crystal, space group, case, theory, remark, result, expt.
BaPb₃V₄O₁₂, R3̄, -, PBE+U, -, unit cell dimension a 11.22 Å; unit-cell parameter c 6.836 Å, -
ordered Hf₀.₅Ti₀.₅O₂, I4̄m2, +2% biaxial strain in the (001) plane, HSE06 hybrid DFT, -, calculated direct band gap 3.983 eV, -
MgCl₂, P4₂/mnm, "+2% biaxial strain in the (001) plane, other dimensions held", HSE06@PBE, -, calculated direct band gap 5.805 eV, unstrained MgCl2 (R-3m): band gap = 9.2 eV
Ni2SeS, P-6m2, -, DFT (PBE), -, minimum optical phonon frequency ω_min at the Γ point (imaginary modes negative) 87.31 1/cm, -
BaPbSn₂O₆, I4mm, -, DFT (PBEsol), doubtful, hole effective mass (harmonic mean over directions) 1.189 m₀, -
orthorhombic Ag₃Sn, -, -, DFT (PBE), -, volume 19 A^3/atom, volume = 18.49 Å³/atom (diffraction)
HfN, P6₃/mmc, "-3% biaxial strain in the (0001) plane, other dimensions held", DFT-LDA, -, calculated electronic band gap 0.0 eV, "unstrained HfN (Fm-3m): band gap = 0 eV (a metal, no gap)"
SrCa₂F₆, I4/mmm, -2% biaxial strain in the (001) plane, r2SCAN+D3(BJ), -, calculated electronic band gap 7.8 eV, -
ordered W₀.₅Mo₀.₅Te₂, P3̄m1, +0.75% biaxial strain in the (0001) plane, HSE06@PBE, -, calculated direct band gap 1.385 eV, -
WO₃, P4/nmm, +3% uniaxial strain along [110], DFT (PBE), -, volume 14 A^3/atom, unstrained WO3 (P4/nmm): volume = 13.83 Å³/atom (diffraction)
TiCo, Pm3̄m, -, DFT (PBEsol), -, volume 13 A^3/atom, -
Li₂BiAsF₁₂, P1̄, -, DFT (PBE), -, b-axis lattice constant 5.495 Å; ρ_calc 3.935 g cm⁻³; mean NN distance 1.915 Å, -
Ag₂Ga, P6̄2m, -, DFT (PBEsol), doubtful, DOS(EF) 0.351 states/eV per atom, -
Ag₂CuSn, Pmn2₁, +6.75% shear strain between [001] and [100], DFT (PBEsol), -, calculated electronic band gap 0.0 eV, -
InGa₄AlP₆, R3, -, GW (G0W0 from PBEsol), -, calculated direct band gap 2.058 eV, -
Ge2ZrHfO6, Pmm2, at 3 GPa, DFT (PBEsol), -, volume 13 A^3/atom, -